Relaxed structures from a DFT study of Re on Al's site in AlF3 (R-3c)

They can include metastable forms and reference structures, such as a clean host or a free molecule. Learned potentials proposed many of the starting structures, and made any amorphous part.

A periodic cell (Al15F48Re, charge -3, net moment 3 μB), relaxed in HSE06 with forces of up to 0.20 eV/Å left:
64
Lattice="-4.884 -8.4593 0 -9.768 0 0 -4.884 -2.8198 -8.323" pbc="T T T"
Al -12.233 -7.017 -8.296
Al -9.834 -2.826 -8.295
Re -9.372 -10.76 -7.487
F -17.435 -9.837 -7.501
F -11.241 -8.081 -7.265
F -16.025 -7.955 -7.251
F -13.625 -7.494 -7.286
F -8.759 -7.396 -7.307
F -11.812 -5.659 -7.253
F -6.993 -5.613 -7.297
F -8.775 -3.863 -7.274
F -11.194 -3.364 -7.324
F -14.356 -9.894 -7.224
F -14.081 -4.941 -7.249
F -6.402 -3.098 -7.232
Al -12.71 -4.14 -6.491
Al -9.757 -8.598 -6.27
Al -7.326 -4.202 -6.254
Al -14.676 -8.441 -6.224
F -13.261 -8.817 -5.193
F -10.125 -7.095 -5.218
F -15.028 -7.009 -5.208
F -8.302 -5.283 -5.188
F -10.738 -4.609 -5.193
F -5.919 -4.534 -5.167
F -7.786 -2.825 -5.157
F -10.849 -9.507 -5.08
F -15.675 -9.443 -5.148
F -8.331 -8.756 -5.088
F -12.545 -2.841 -5.094
F -13.191 -5.207 -5.045
Al -9.798 -5.628 -4.2
Al -4.893 -5.613 -4.156
Al -7.372 -1.409 -4.122
Al -2.449 -1.417 -4.134
F -11.775 -8.435 -3.178
F -6.376 -5.964 -3.217
F -11.216 -2.516 -3.151
F -6.961 -8.476 -3.063
F -13.666 -6.683 -3.135
F -8.761 -6.681 -3.112
F -11.197 -6.034 -3.126
F -9.381 -4.228 -3.086
F -4.537 -4.227 -3.065
F -6.361 -2.483 -3.067
F -8.786 -1.759 -3.138
F -3.907 -1.775 -3.106
Al -12.239 -7.07 -2.075
Al -4.909 -2.813 -2.06
Al -7.322 -7.021 -2.047
Al -9.817 -2.776 -2.027
F -13.165 -8.234 -1.249
F -12.631 -5.562 -1.151
F -10.76 -7.387 -1.066
F -5.926 -7.173 -1.111
F -7.802 -5.561 -1.075
F -8.316 -3.17 -1.088
F -10.342 -1.456 -1.14
F -5.291 -1.39 -1.073
F -8.386 -8.052 -0.985
F -10.8 -3.937 -1.041
F -5.896 -3.861 -1.005
F -3.473 -3.143 -1.042
Al -2.462 -4.229 -0.004

A periodic cell (Al15F48Re, charge -3, net moment 3 μB), relaxed in DD-RSH-CAM with forces of up to 0.33 eV/Å left:
64
Lattice="-4.884 -8.4593 0 -9.768 0 0 -4.884 -2.8198 -8.323" pbc="T T T"
Al -12.231 -7.02 -8.291
Al -9.855 -2.816 -8.294
Re -9.333 -10.786 -7.489
F -17.417 -9.844 -7.489
F -11.196 -3.428 -7.365
F -11.166 -8.008 -7.287
F -15.988 -7.876 -7.252
F -13.572 -7.582 -7.283
F -8.707 -7.47 -7.296
F -7.103 -5.602 -7.309
F -8.745 -3.743 -7.252
F -14.489 -9.884 -7.229
F -11.863 -5.687 -7.23
F -14.033 -4.923 -7.223
F -6.337 -3.179 -7.205
Al -12.674 -4.157 -6.459
Al -9.754 -8.585 -6.256
Al -7.331 -4.2 -6.255
Al -14.687 -8.439 -6.231
F -13.332 -8.93 -5.205
F -10.029 -7.081 -5.222
F -14.895 -7.002 -5.223
F -8.363 -5.186 -5.187
F -10.797 -4.697 -5.185
F -5.971 -4.646 -5.184
F -10.913 -9.374 -5.096
F -15.736 -9.318 -5.134
F -8.397 -8.843 -5.059
F -12.411 -2.825 -5.13
F -7.655 -2.824 -5.149
F -13.247 -5.094 -5.012
Al -9.8 -5.632 -4.198
Al -4.904 -5.615 -4.154
Al -7.37 -1.402 -4.131
Al -2.446 -1.423 -4.138
F -11.906 -8.427 -3.191
F -6.334 -6.083 -3.234
F -11.155 -2.425 -3.16
F -13.616 -6.578 -3.135
F -8.721 -6.599 -3.116
F -11.151 -6.117 -3.134
F -9.479 -4.24 -3.082
F -4.682 -4.236 -3.056
F -6.29 -2.361 -3.074
F -8.714 -1.872 -3.138
F -3.841 -1.904 -3.115
F -7.091 -8.496 -3.042
Al -12.242 -7.058 -2.085
Al -7.34 -7.026 -2.051
Al -4.909 -2.813 -2.058
Al -9.809 -2.789 -2.037
F -13.232 -8.123 -1.264
F -10.225 -1.457 -1.161
F -10.817 -7.487 -1.091
F -5.995 -7.271 -1.112
F -12.522 -5.571 -1.14
F -7.697 -5.549 -1.087
F -8.383 -3.258 -1.059
F -5.156 -1.387 -1.067
F -8.452 -7.946 -0.968
F -10.863 -3.838 -1.039
F -5.963 -3.749 -1.008
F -3.534 -3.254 -1.041
Al -2.465 -4.237 0
